Calculations on MnP-type ZrTe [Pnma] with optB86b-vdW yield a density of states within about 0.2 eV of the Fermi level of 0.398 states/eV per atom.
Calculations on TlGaAlP3 [#44] with PET-MAD-S 1.6 (machine-learned potential) yield a lowest optical phonon at the zone centre (negative if imaginary) of 58.09 cm⁻¹.
Calculations on HfTiO2 [#174] with GGA-PBE yield a volume of 11.6 Å³ per atom.
With GGA-PBEsol, we obtain for AgCuPdSn [#6] (under biaxial strain of +2.4% in the (100) plane, other dimensions fixed) a density of states within about 0.2 eV of the Fermi level of 0.377 states/eV per atom, an energy relative to the unstrained cell of 14.98 meV/atom and a mean in-plane stress, positive in tension of 6.030 GPa.
With PET-MAD-S 1.6 (machine-learned potential), we obtain for PbSi5C6 [P3m1] a volume of 11.6 Å³ per atom.
With PET-MAD-S 1.6 (machine-learned potential), we obtain for Ge2Si [#12] (-0.5% (001) biaxial strain) a lowest optical phonon at the zone centre (negative if imaginary) of 90.94 cm⁻¹.
With GGA-PBEsol, we obtain for Co3Al2GeO8 [#44] (uniaxially strained by -0.75% along [100]) a volume of 9.5 Å³ per atom.
With r2SCAN meta-GGA, we obtain for perovskite-type ScRh3B a volume of 13.7 Å³ per atom. In experiments on ScRh3B (Pm-3m), the volume is 13.56 Å³/atom (diffraction).
Calculations on Sn4SSeTe6 [#6] (at the lattice parameters of Mo4SSeTe6) with rev-vdW-DF2 (remark: doubtful: the cells may differ in a second way, such as a distortion that only some of them made, so their differences needn't come from the stated change) yield a density of states within about 0.4 eV of the Fermi level of 0.573 states/eV per atom.
Calculations on zinc-blende GaSb [F-43m] with GGA-PBE yield a lattice constant a of 6.211 Å, a density of 5.309 g/cm³, a mean distance to the nearest neighbour of 2.689 Å, a shortest distance from Sb to its first shell of neighbours of 2.689 Å and a longest distance from Sb to its first shell of neighbours of 2.689 Å. When GaSb (F-43m) is measured, a = 6.096 Å (zincblende, 300 K) and the density is 5.619 g/cm³ (sphalerite).
Calculations on h-scandium mononitride with revPBE+D3(BJ)-ATM (remark: doubtful) yield a static dielectric constant of 30.1. Experiment gives ScN (Fm-3m) a static permittivity of 29.5 (film, spectroscopic ellipsometry).
With GGA-PBE, we obtain for Sc3NiB4 [#71] a largest spin moment on one atom of 0.000 μB.